Q: What does DFT-PBEsol give for SrFe2As2 [Fmmm]?
A: The DOS within ~0.4 eV of EF is 0.741 states/eV per atom, the G_Hill is 47.75 GPa, the Young's modulus E in the Hill approximation is 120.2 GPa, the ν_VRH is 0.259, the polycrystalline longitudinal sound velocity is 4.684 km s⁻¹ and the vt (polycrystal) is 2.674 km s⁻¹.

Task: estimate the DFT-PBEsol result for AlN (pressure: 20 GPa).
Answer: lowest zone-center optical phonon frequency (negative if imaginary) 234.6 cm-1, mean κ_lat (T = 300 K) 454.4 W m-1 K-1, κL (⊥ c, 300 K) 454.2 W m-1 K-1, lattice thermal conductivity in the c direction at room temperature 454.8 W m-1 K-1 and mean phonon thermal conductivity κph at room temperature, excluding phonon-isotope scattering 455.3 W m-1 K-1
Experimentally, AlN (P63mc) has a thermal conductivity of 2.5 W/(cm K) (single crystal, 300 K, grown by sublimation). Experimentally, AlN (P63mc) at ambient pressure has a thermal conductivity of 285 W/(m K) (300 K) and a thermal conductivity of 285 W/(m K) (295 K).

Task: estimate the rSCAN result for TiSiC2 [P-4m2].
Answer: atomic volume 11.7 Å³ per atom

Task: estimate the DFT-PBEsol result for KYS2 [R-3m].
Answer: G_Hill 30.07 GPa, Young's modulus E in the Hill approximation 74.34 GPa, c11 96.46 GPa, c12 25.83 GPa and c13 25.76 GPa

Q: What does GW (G₀W₀@LDA) give for KCl?
A: The calculated energy gap is 8.21 eV.
Experiment gives it a band gap of 8.7 eV.

Q: What does DFT-r2SCAN give for CaNiCl3 [Pm-3m]?
A: The heat of formation is -1.41 eV/atom.

Task: estimate the DFT (LDA) result for NbIr3 [Pm-3m].
Answer: atomic volume 14.3 Å³ per atom
When NbIr3 (Pm-3m) is measured, the volume is 14.75 Å³/atom (diffraction).

Task: estimate the DFT-PBEsol result for YGa2 [P6/mmm].
Answer: DOS within ~0.2 eV of EF 0.415 states/eV per atom, average Fermi velocity 6.433 10⁵ m/s, G_Hill 58.75 GPa, Young's modulus E in the Hill approximation 142.0 GPa, c11 190.6 GPa and c12 54.44 GPa